Simulation summary

Cu$_4$SSeSn$_2$Te$_4$ in Cm by r2SCAN meta-GGA => formation energy -0.2 eV/atom
Co$_3$Cu$_3$Sn$_2$ in Pmmm by DFT (PBEsol) => formation energy 0.1 eV/atom
LiBrF6 in R-3m by RPA@r²SCAN (remark: doubtful: it includes the strain energy of another functional's geometry) => formation energy -1.1 eV/atom
Bi$_2$Pb$_7$ in P-31m by HSE06 hybrid DFT (remark: doubtful: it includes the strain energy of another functional's geometry) => formation energy 0.0 eV/atom
PbZrO3 in R-3c by HSE06 hybrid DFT => formation energy -2.6 eV/atom
Al$_4$Fe$_2$Mn in R-3m by DFT (PBEsol) => formation energy -0.3 eV/atom
ordered CdSe$_{0.5}$Te$_{0.5}$ in P4/nmm by SCAN (remark: doubtful: it includes the strain energy of another functional's geometry) => formation energy -0.4 eV/atom
TiV3Mn8 in P-4m2 by DFT (PBEsol) => formation energy -0.2 eV/atom
naphthalene in P2$_1$/c by PET-MAD-S 1.6+D3(BJ) (machine-learned potential) => formation energy 0.0 eV/atom; vs observed: formation enthalpy 78.53 kJ/mol (298.15 K, combustion calorimetry)
thorium nitride iodide in P4/nmm by SevenNet-0 (machine-learned potential) (remark: doubtful: it includes the strain energy of another functional's geometry) => formation energy -1.9 eV/atom
O$_6$PdTa$_2$ in P4$_2$/mnm by SevenNet-0 (machine-learned potential) => formation energy -2.2 eV/atom
TiIrCuIn in F-43m by WC => formation energy -0.3 eV/atom
FeSb$_2$Zr$_6$ in P-62m by AM05 (remark: doubtful: it includes the strain energy of another functional's geometry) => formation energy -0.6 eV/atom
C$_{10}$H$_8$BrN$_3$O$_2$ in P2$_1$/m by rVV10 => formation energy -0.1 eV/atom
CSn$_{13}$ in Imm2 by r2SCAN meta-GGA => formation energy 0.2 eV/atom
Bi$_3$Ga$_4$P in R3m by PET-MAD-S 1.6 (machine-learned potential) => formation energy -0.1 eV/atom